Ba3Ga2Si2 in Immm, neutral Si vacancy, 35-atom cell by PBEsol => density of states within about 0.4 eV of the Fermi level 0.576 states/eV per atom
γ-MoC in P-6m2, No. 187, Al-for-Mo substitution (Al(Mo)), 1-in-18 replacement by r2SCAN => density of states within about 0.4 eV of the Fermi level 0.305 states/eV per atom
PdZn7 in Fm-3m, neutral O interstitial, 32-atom cell by r2SCAN => density of states within about 0.4 eV of the Fermi level 0.229 states/eV per atom
W3SnS4Se4 in Pm, neutral Se vacancy (site 1 of 4), 24-atom cell by HSEsol => density of states within about 0.4 eV of the Fermi level 0.119 states/eV per atom
Ta2WV3C6 in C2/m, No. 12 by HSE06 => density of states within about 0.4 eV of the Fermi level 0.356 states/eV per atom
L12-ordered Au3Cu, Mn-for-Cu substitution (Mn(Cu)), doped with 12.5% manganese by PBEsol => density of states within about 0.4 eV of the Fermi level 0.332 states/eV per atom, spin polarisation near the Fermi level -8.33 %, net spin moment of the cell 4.69 μB, largest spin moment on one atom 4.173 μB
Sr3Ta2TiO9 in P-3m1, No. 164 by LDA => density of states within about 0.4 eV of the Fermi level 0.224 states/eV per atom
Ru2B3 in P63/mmc, No. 194, Pd-for-Ru substitution (Pd(Ru)), doped with 25% palladium by WC+SOC => density of states within about 0.4 eV of the Fermi level 0.305 states/eV per atom
L10 FePt in P4/mmm by r2SCAN+rVV10 => density of states within about 0.4 eV of the Fermi level 0.608 states/eV per atom, spin polarisation near the Fermi level -54.83 %, largest spin moment on one atom 3.283 μB; vs experiment: ordered moment 2.8 μB (for Fe, by neutron diffraction, on a bulk sample)
Cu2BiO4 in C2/c, No. 15, Se-for-Bi substitution (Se(Bi)), 1-in-4 replacement by HSE06 => density of states within about 0.4 eV of the Fermi level 0.005 states/eV per atom, net spin moment of the cell 5 μB, largest spin moment on one atom 0.727 μB
YRh2Ga2 in Cmme, Sn substituting for Ga (4-fold site), 1 in 12 by HSE03 => density of states within about 0.4 eV of the Fermi level 0.415 states/eV per atom
YRhAl5 in P4/mmm, Cd substituting for Al (12-fold site), 10% Cd by HSE06 => density of states within about 0.4 eV of the Fermi level 0.229 states/eV per atom
Zr2PS2 in R-3m, I substituting for S, 1 in 14 by r2SCAN+SOC => density of states within about 0.4 eV of the Fermi level 0.322 states/eV per atom
Cu3AsS4 in Fmm2 by PBEsol => density of states within about 0.4 eV of the Fermi level 0.257 states/eV per atom
TiCo6Al5 in Cmmm, No. 65 by HSE12 => density of states within about 0.4 eV of the Fermi level 0.336 states/eV per atom
2H-NbS2 in P63/mmc, No. 194 by revTPSS => density of states within about 0.4 eV of the Fermi level 0.707 states/eV per atom